formula & symmetry & case & method & remark & result & measured \\
\hline
Ta$_{2}$TiW$_{3}$Mo$_{10}$ & Pmmm, no. 47 & - & rev-vdW-DF2 & - & density of states within about 0.4 eV of the Fermi energy 0.513 states/eV per atom & - \\
K$_{2}$Li$_{2}$SSe & P4mm, no. 99 & neutral vacant K site (14-fold site), calculated in a cell of 24 atoms & DFT-r2SCAN & doubtful & net spin magnetic moment per cell 0.943 μ_B & - \\
Mg$_{2}$Sc$_{2}$Ir$_{4}$B & I4/mmm, no. 139 & - & DFT-r2SCAN & - & density of states within about 0.4 eV of the Fermi energy 0.260 states/eV per atom & - \\
NbV$_{2}$Ga$_{2}$ & C2/m, no. 12 & - & HSE03 & - & calculated E$_{g}$ 0.00 eV & - \\
La2Pd2Bi & P4/mbm & - & DFT-r2SCAN & - & density of states within about 0.4 eV of the Fermi energy 0.576 states/eV per atom & - \\
FrCuF$_{3}$ (100) & I4/mcm, no. 140 & 6.6 Å thick layer & vdW-DF2 & - & surface formation energy 0.29 J/m^2 & - \\
SrZn$_{2}$F$_{6}$ & P$\bar{3}$1m, no. 162 & - & DFT-PBEsol & - & K$_{0}$ 73 GPa & - \\
Li$_{6}$S$_{2}$Se & I4/mmm, no. 139 & - & DFT-HSE06 & - & calculated lowest direct band-gap energy E$_{dir}$ 4.384 eV & - \\
BaSr$_{3}$N$_{2}$FBr & P2/m, no. 10 & - & DFT-HSE06 & - & Ba$_{4}$N$_{2}$FBr–Sr$_{4}$N$_{2}$FBr mixing energy (R$\bar{3}$m endmembers as reference) 10.42 meV atom⁻¹ & - \\
HfNiSi$_{2}$ & P4/nmm, no. 129 & Zn substitutional on Ni, sublattice concentration 1/8 & DFT-HSE06 & - & ΔE$_{sub}$ 0.99 eV & - \\
Ba$_{2}$SbH & P4/nmm, no. 129 & - & DFT-r2SCAN & - & volume 32.3 A^3/atom & - \\
Cs$_{2}$MnBr$_{6}$ & Fm$\bar{3}$m, no. 225 & - & DFT-r2SCAN & - & volume 34.5 A^3/atom & - \\
Heusler NbCo$_{2}$Ga & - & - & MACE-MPA-0 (machine-learned potential) & - & volume 13.1 A^3/atom & volume = 13.17 Å³/atom (diffraction) \\
MnCo$_{4}$Ga$_{5}$ (110) & P4/mmm, no. 123 & 4.0 Å thick layer & DFT (LDA) & - & work function φ 4.75 eV & - \\
LaZnPS & R$\bar{3}$m, no. 166 & - & DFT-PBEsol & - & modulus of rigidity (Hill average) 26.82 GPa; Young's modulus (Voigt–Reuss–Hill average) 70.91 GPa; elastic tensor component C$_{11}$ 98.30 GPa; elastic tensor component C$_{12}$ 52.84 GPa; elastic tensor component C$_{13}$ 50.71 GPa; elastic tensor component C$_{33}$ 92.55 GPa & - \\
AuCl2 & Cmce & - & optB88-vdW & - & volume 25.6 A^3/atom & AuCl2 (P-1): volume = 25.38 Å³/atom (diffraction) \\